DFT results

Within r2SCAN, CuAu-type NiPt (+2.4% (100) biaxial strain) is found to have a net spin moment of 0.64 μ_B/atom. When unstrained Ni0.5Pt0.5 (alloy, Fm-3m) is measured, the saturation moment per atom is 0.22 μB (average moment per atom).
Within LDA, Cr1 Ga1 Pt1 (#156) is found to have a net spin moment of 1.18 μ_B/atom.